DFT (LDA) run on C8H18As2O4 (space group #12) finished: calculated band gap = 4.0 eV
WC run on Hg5S4Te (space group I-4) (remark: doubtful: it includes the strain energy of another functional's geometry) finished: formation energy = -0.1 eV/atom
DFT (r2SCAN) run on B19 TiAu martensite, -1.5% strain applied along the [010] axis finished: volume = 17 Å³/atom [experiment: unstrained TiAu (Pm-3m): volume 17.23 Å³/atom (diffraction)]
DFT-PBEsol run on Lu2CN2O2 (space group #164) finished: lowest optical phonon at the zone centre (negative if imaginary) = 92.18 cm⁻¹
DFT-PBEsol run on SiNi3Ge2 (space group P3m1) finished: volume = 13 Å³/atom
MACE-MPA-0 (machine-learned potential) run on Pt3Mg7 (space group #229) finished: bulk modulus = 65 GPa
mBJ run on Si5Ge3Sn2 (space group #8), +0.75% strain applied along the [001] axis finished: calculated band gap = 0.6 eV
PET-OMat-S (machine-learned potential) run on PtAg2CuAl4 (space group #156) finished: volume = 16 Å³/atom
MACE-MPA-0 (machine-learned potential) run on CsPbSb (space group #186) finished: volume = 45 Å³/atom
DFT (r2SCAN) run on RbKCo4Te4 (space group C2/m), spins ferromagnetic (remark: doubtful: it includes the strain energy of another functional's geometry) finished: formation energy = -0.3 eV/atom
r2SCAN+rVV10 run on ZrSe2 (space group #166) finished: formation energy = -1.6 eV/atom
r2SCAN+rVV10 run on delta-NbNi3, uniaxially strained by -3% along [100], zero transverse strain finished: density of states within about 0.2 eV of the Fermi level = 0.600 states/eV per atom, energy relative to the unstrained cell = 14.25 meV/atom, uniaxial stress, positive in tension = -13.18 GPa
DFT-PBEsol run on Cd3Be2SSe4 (space group #160) finished: hole mass (harmonic mean over directions) = 0.332 m_e
DFT (r2SCAN) run on Ba2MgMoO6 (space group #123), P4/mmm ordered phase, 33% dissimilar pairs finished: energy relative to the Fm-3m order = 181.9 meV/atom
hybrid DFT (HSE06) run on Rh2CoPtAl4 (space group #166), +1% isotropic strain within the (0001) plane finished: calculated band gap = 0.0 eV
PET-OMat-S (machine-learned potential) run on Mg3Zn3S4Te2 (space group P3m1) finished: elastic constant C44 = 15.75 GPa, Poisson's ratio (Hill average) = 0.318, longitudinal speed of sound in a polycrystal = 4.553 km/s, transverse speed of sound in a polycrystal = 2.354 km/s, elastic Debye temperature = 268.8 K